Compound	Symmetry	Case	Theory	Remark	Highest zone-center phonon frequency [cm⁻¹]	measured
F6K2Sn	#162	-	PBEsol	without LO-TO splitting	546	-
Hf2N6Ti3Zr	#12	uniaxial [100] strain of -0.8%	PBEsol	without LO-TO splitting	561	-
Ag2S4SiZn	#82	uniaxial [110] strain of -0.8%	r2SCAN	without LO-TO splitting	497	-
BiHfNi	#216	+3% isotropic strain within the (110) plane	PBEsol	without LO-TO splitting	191	-
Ba2F2HgTe2	#115	-	HSE06	without LO-TO splitting	241	-
SSeSi	#46	under 4 GPa	HSE06+D3	without LO-TO splitting	613	-
CuIrZr	#63	-	PBEsol	without LO-TO splitting	237	-
La4Ga2O	I4/mmm	-	HSE03	without LO-TO splitting	365	-
GaNbO4	#12	+4.5% isotropic strain within the (010) plane	HSE06	without LO-TO splitting	887	-
AsCaGeRu2	#107	-	HISS	without LO-TO splitting	301	-
Ba2OSnSr	#123	-	LDA	without LO-TO splitting	233	-
AlBr2Cl	#1	-	PET-MAD-S 1.6+D3(BJ) (machine-learned potential)	without LO-TO splitting	407	-
ordered In0.2Al0.8Sb	#119	-2.4% (001) biaxial strain, out-of-plane dimension fixed	r2SCAN	without LO-TO splitting	354	-
SbTa2Ti	#131	-	PBEsol	without LO-TO splitting	282	-
S2Sn	#166	-	r²SCAN+D3(BJ)	without LO-TO splitting	362	S2Sn (P-3m1): highest zone-centre phonon 339 cm⁻¹ (single crystal, room-temperature far-infrared reflectivity)
BaCu2HfS4	I222	-2.4% uniaxial strain along [100]	r2SCAN	without LO-TO splitting	374	-
InSe	#12	uniaxial [001] strain of -1.5%	HSE06+D3	without LO-TO splitting	227	unstrained InSe (gamma (layered), R3m): highest zone-centre phonon 227 cm⁻¹ (Raman)
ordered AlP0.75Sb0.25	#160	uniaxial [0001] strain of +1.2%	r2SCAN	without LO-TO splitting	452	-
GeHf4Pb	#97	-	PBEsol	without LO-TO splitting	245	-
Al4InLa2Zn3	#115	-	PBEsol	without LO-TO splitting	337	-
BaGeP	#187	-	PBEsol	without LO-TO splitting	228	-
ordered Cd0.75Zn0.25Se	#121	-	LDA	without LO-TO splitting	219	-
3R-NbS2	R3m	-1% biaxial strain in the (0001) plane	rVV10	without LO-TO splitting	372	unstrained NbS2 (3-layer polytype, R3m): highest zone-centre phonon 450 cm⁻¹ (Raman spectroscopy)
BiLaLi2Te4	#10	-	r2SCAN	without LO-TO splitting	196	-
V6Mo3ZnSn2	Immm	on the lattice of V6Mo3Al2Zn	MACE-MPA-0 (machine-learned potential)	without LO-TO splitting	294	-
Pt2S3Se3V	#156	-	rVV10	without LO-TO splitting	319	-
TaBS	R-3m	-	r²SCAN+D3(BJ)	without LO-TO splitting	709	-
F5KZr	#71	-	BLYP+U	without LO-TO splitting	566	-
AsCo2S2Sb	#4	-	PBEsol	without LO-TO splitting	387	-
HgMgP4Sn2	#82	-	HSE06	without LO-TO splitting	367	-
AuCs3I2	#139	-	HSE06	without LO-TO splitting	62	-
AlBiLaO6Ru	#146	under 12 GPa	r2SCAN	without LO-TO splitting	782	-